First-principles data

W3MoSi8 (P2/m); r²SCAN; cell volume per atom: 13.4 Å³ per atom
LiInCl4 (R-3m, no. 166), P = 6 GPa; PBEsol; cell volume per atom: 19.2 Å³ per atom
ordered Hf0.5Zr0.5TaSi2 (Pmm2, no. 25), (001)-plane biaxial strain: +1%; PBE; cell volume per atom: 17.2 Å³ per atom
LaRuSi3 (I4mm, no. 107); RPBE; cell volume per atom: 18.6 Å³ per atom
BaPbSr2Hf4O12 (I4/mmm, no. 139); PET-OMat-S (machine-learned potential); cell volume per atom: 14.4 Å³ per atom
SnSb (P4/mmm, no. 123), [110] axis strained uniaxially by -0.75%; r²SCAN; cell volume per atom: 28.9 Å³ per atom; vs experimental value: unstrained SnSb (Fm-3m): volume 28.79 Å³/atom (diffraction)
Cd5STe4 (I4/mmm); vdW-DF-C09; cell volume per atom: 26.1 Å³ per atom
ordered Ge0.7Si0.3 (R3m, no. 160), [11-20] axis strained uniaxially by -1%; Tersoff (force field); cell volume per atom: 21.7 Å³ per atom
LaGa2 (P6/mmm, no. 191); r²SCAN; cell volume per atom: 24.0 Å³ per atom; vs experimental value: volume 23.72 Å³/atom (293 K, diffraction)
PbSn4S5 (I4/mmm, no. 139), (001)-plane biaxial strain: +1.6%; PBEsol; cell volume per atom: 24.7 Å³ per atom
PtAgCuIn (Pmmm); SevenNet-0 (machine-learned potential); cell volume per atom: 16.5 Å³ per atom
TiSnO4 (Pmma, no. 51); PBE; cell volume per atom: 27.1 Å³ per atom
TaNbO5 (Pmm2), -0.5% uniaxial strain along [001]; SevenNet-0+D3(BJ) (machine-learned potential) (remark: doubtful); cell volume per atom: 12.7 Å³ per atom
Ir5NiZn6B3 (Cmcm, no. 63); PBE; cell volume per atom: 12.7 Å³ per atom
ordered InGa0.5Al0.5O3 (P-6m2, no. 187); r²SCAN; cell volume per atom: 11.2 Å³ per atom
InGa2PBi2 (I-4m2, no. 119); PET-OMAD-S (machine-learned potential); cell volume per atom: 29.1 Å³ per atom
FePt (R-3m, no. 166); PET-OMat-S (machine-learned potential); cell volume per atom: 14.1 Å³ per atom; vs experimental value: FePt (P4/mmm): volume 13.80 Å³/atom (diffraction)
Pb2ZrHfO6 (Pmm2); LDA; cell volume per atom: 13.9 Å³ per atom
Pt3NiTe4 (R3m); rev-vdW-DF2; cell volume per atom: 22.3 Å³ per atom
CdCl2-type NiCl2, (0001)-plane biaxial strain: -3%; LDA; cell volume per atom: 17.2 Å³ per atom; vs experimental value: unstrained NiCl2 (R-3m): volume 20.31 Å³/atom (diffraction)
LiAg2H6 (P321, no. 150); PBEsol; cell volume per atom: 8.9 Å³ per atom
SrLuNi2O5 (Pmma, no. 51); PBE+U; cell volume per atom: 12.1 Å³ per atom
Ge2ZrSnO6 (I4mm, no. 107), P = 6 GPa; PW91+U; cell volume per atom: 13.4 Å³ per atom
LiMg6GaO8 (P4/mmm, no. 123), [110] axis strained uniaxially by +1%; PBE; cell volume per atom: 9.6 Å³ per atom